## Au2CuAlTe4 (space group Aem2)
r²SCAN results
volume: 28.6 Å³/atom

## Ga4AlBAs6 (space group P3m1), biaxial ε∥ = -2%, (11-20) plane
GGA-PBEsol results
strain energy: 8.797 meV atom⁻¹
⟨σ∥⟩ (tension positive): -3.327 GPa

## Fe5Ir4 (space group I4/mmm), +3.6% shear deformation between [110] and [001]
HSE06 results
remark: not the ground state
calculated band gap: 0.00 eV

## Fe8Al3 (space group R-3m), non-spin-polarized
OFR2 results
volume: 10.8 Å³/atom

## Pt7In (space group Fm-3m)
HSE06 results
lowest q = 0 optical phonon frequency ν_opt (minus sign if imaginary): 84.23 cm⁻¹

## SrSnCuSe3 (space group P21/m)
PET-OMat-S (machine-learned potential) results
E_f: -0.84 eV/atom

## Ta3MoN2 (space group P3m1), biaxial ε∥ = -3%, (0001) plane
optB88-vdW results
calculated band gap: 0.00 eV

## La2NiGaO6 (space group C2/m), in the ferromagnetic phase
GGA-PBEsol results
K0: 173 GPa

## C6F4I2 (space group P21/c), biaxial ε∥ = +2%, (001) plane
HSE06+D3 results
lattice parameter a: 8.309 Å
unit-cell parameter b: 6.180 Å
unit-cell edge length c: 9.007 Å
theoretical density: 2.950 g/cm3
⟨dNN⟩: 1.466 Å
shortest F–neighbor distance in the first coordination shell: 1.336 Å
lab value: C6F4I2 (P21/c): a = 6.219, b = 11.617, c = 5.788 Å (180 K, X-ray diffraction, on the paper's own axes)

## TaSi2C3 (space group P3m1)
rev-vdW-DF2 results
volume: 11.0 Å³/atom

## V4CuTe8 (space group F-43m)
HSE06 results
calculated band gap: 0.00 eV

## Sr3MgZr4O12 (space group P-42m)
CAM-B3LYP results
calculated band gap: 8.60 eV

## GeAs4STe6 (space group P-3m1), biaxial ε∥ = +1.5%, (0001) plane
r2SCAN+rVV10 results
strain perpendicular to the (0001) plane: -1.711 %

## MgHg5Se2Te4 (space group P3m1)
GGA-PBEsol results
remark: doubtful
volume: 32.5 Å³/atom

## InGa3Al3P7 (space group R3m)
HSE03+SOC results
calculated minimum direct energy gap: 1.968 eV
direction-averaged hole mass mh (harmonic mean): 0.392 m0

## CsCl-type NiAl
r²SCAN results
K0: 184 GPa
lab value: bulk modulus 166 GPa